Computed values

* AlGa₄As₃N₂ [C2], at 12 GPa: PET-OMAD-S (machine-learned potential) (remark: without LO-TO splitting) highest zone-center phonon 688 cm⁻¹
* Pd₂Ta [Immm], -2.25% uniaxial strain along [001]: DFT (PBEsol) volume 15.1 Å³ per atom; vs expt.: unstrained Pd2Ta (Immm): volume 15.36 Å³/atom (diffraction)
* beta-PbO [Pbcm], +1% biaxial strain in the (100) plane: MS-B86bl theoretical band gap 2.15 eV; vs expt.: unstrained PbO (β-PbO massicot, orthorhombic, Pbcm): band gap 2.7 eV
* ZnMgRb₂F₆ [Fm3̄m]: WC lowest optical phonon at the zone centre (negative if imaginary) 108.5 cm⁻¹